compound	symmetry	theory	bulk modulus B [GPa]	expt.
CdZn₃S₄	I4̄2m	r2SCAN+rVV10	76	-
PtSe	R-3m	r2SCAN+rVV10	72	-
cubic ZrV₂O₇	Pa3̄	r2SCAN+U	77	bulk modulus = 17 GPa (high-pressure synchrotron X-ray powder diffraction)
Ba5(BO3)3(CN)	C2221	r²SCAN	66	-
In₁₇RuSe₂₇	P1	r2SCAN+rVV10	31	-
Li₃Zn₂SbO₆	C2/m	r2SCAN+rVV10	119	-
Ge3TeSe2	P-3m1	r2SCAN+rVV10	32	-
Sr₃GeO	Pnma	r²SCAN	49	-
SrAgTeF	P4/nmm	r²SCAN	52	-
Zn₂GeSiAs₄	I4̄	r²SCAN	73	-
La₂Rh₇	R3̄m	r²SCAN	165	-
Mn₄SbAs₃	P6̄m2	r²SCAN	63	-
MgGa₂SnN₄	I4̄	r²SCAN	164	-
YAg₃P₂S₈	C2/c	r2SCAN+rVV10	44	-
Ca₁₁Cd(O₂)₆F₁₂	P1	r²SCAN	96	-
Li₄CrO₅	P1̄	r2SCAN+rVV10	80	-
ZnAl2SnN4	I-42m	r²SCAN	181	-
Hf₃Al₂N	P4₁32	r²SCAN	159	-
Pu₂Ni₂In	P4/mbm	r²SCAN	90	-
kalicinite (KHCO₃)	-	r2SCAN+rVV10	30	-
Hg5Te4S	R3m	r2SCAN+rVV10	45	-
Sc₃₁MoAg₃₂	Im3̄m	r²SCAN	89	-
Sr5Hg3	I4/mcm	r²SCAN	24	-
Ba₂SiTe₂Se₂	P2₁/m	r2SCAN+rVV10	30	-